{"formula": "Li", "sg": "Im3̄m, cubic", "xc": "DFT (r2SCAN)", "phonon-limited resistivity at 300 K [μΩ cm]": 9.9, "expt.": "resistivity 9.3 μΩ cm (bcc, 295 K)"}
{"formula": "C15 ScAl₂", "sg": "Fd3̄m, cubic", "xc": "DFT-PBEsol", "phonon-limited resistivity at 300 K [μΩ cm]": 19.4}
{"formula": "rock-salt NbC", "sg": "Fm-3m", "case": "at 5 GPa", "xc": "DFT-PBEsol", "phonon-limited resistivity at 300 K [μΩ cm]": 16.5, "expt.": "NbC (Fm-3m) at ambient pressure: resistivity 50 μΩ cm (before irradiation)"}
{"formula": "α-NiS", "sg": "P6₃/mmc, hexagonal", "case": "-0.8% uniaxial strain along [1-100]", "xc": "DFT-PBEsol", "phonon-limited resistivity at 300 K [μΩ cm]": 40.7}
{"formula": "TiAgAl intermetallic", "sg": "I4mm, tetragonal", "xc": "DFT-PBEsol", "phonon-limited resistivity at 300 K [μΩ cm]": 14.8}
{"formula": "rutile-type RhO₂", "xc": "DFT-PBEsol", "phonon-limited resistivity at 300 K [μΩ cm]": 10.2, "expt.": "RhO2 (P42/mnm): resistivity 80 μΩ cm (film, 295 K)"}
{"formula": "B2 CoAl", "sg": "Pm-3m", "case": "+1.6% biaxial strain in the (001) plane", "xc": "DFT-PBEsol", "phonon-limited resistivity at 300 K [μΩ cm]": 4.3, "expt.": "unstrained CoAl (Pm-3m): resistivity 16.6 μΩ cm"}
{"formula": "MoRu₃ intermetallic", "sg": "P6̄m2, hexagonal", "xc": "DFT (r2SCAN)", "phonon-limited resistivity at 300 K [μΩ cm]": 17.9}
{"formula": "W₅Ti₃ intermetallic", "sg": "R32, rhombohedral", "xc": "DFT-PBEsol", "phonon-limited resistivity at 300 K [μΩ cm]": 138.4}
{"formula": "K", "sg": "Im3̄m, cubic", "case": "-2.4% biaxial strain in the (110) plane", "xc": "DFT (r2SCAN)", "phonon-limited resistivity at 300 K [μΩ cm]": 3.0, "expt.": "unstrained K (Im-3m): resistivity 7.2 μΩ cm (polycrystal, 293 K, handbook value)"}
{"formula": "Mo", "sg": "Im3̄m, cubic", "case": "+2.25% shear strain between [110] and [001]", "xc": "DFT-PBEsol", "phonon-limited resistivity at 300 K [μΩ cm]": 5.3, "expt.": "unstrained Mo (Im-3m): resistivity 5.03 μΩ cm (273 K, ideal part, residual resistivity excluded)"}
{"formula": "rock-salt TiN", "sg": "Fm3̄m, cubic", "xc": "DFT (r2SCAN)", "phonon-limited resistivity at 300 K [μΩ cm]": 16.8, "expt.": "resistivity 25 μΩ cm (rock-salt)"}
{"formula": "C15 YNi₂", "xc": "DFT (r2SCAN)", "phonon-limited resistivity at 300 K [μΩ cm]": 23.8, "expt.": "YNi2 (F-43m): resistivity 123.2 μΩ cm (polycrystal, 300 K)"}
{"formula": "hcp Cd", "sg": "P6₃/mmc, hexagonal", "case": "+0.75% biaxial strain in the (10-10) plane", "xc": "DFT-PBEsol", "phonon-limited resistivity at 300 K [μΩ cm]": 8.9, "expt.": "unstrained Cd (hcp, P63/mmc): resistivity 7.5 μΩ cm (293 K)"}
{"formula": "beta-brass (CuZn)", "sg": "Pm-3m", "xc": "DFT (r2SCAN)", "phonon-limited resistivity at 300 K [μΩ cm]": 4.0, "expt.": "resistivity 5 μΩ cm"}
{"formula": "AlB2-type YB₂", "case": "+1.5% biaxial strain in the (10-10) plane, other dimensions held", "xc": "DFT (r2SCAN)", "phonon-limited resistivity at 300 K [μΩ cm]": 16.0, "expt.": "unstrained YB2 (P6/mmm): resistivity 39 μΩ cm (298 K)"}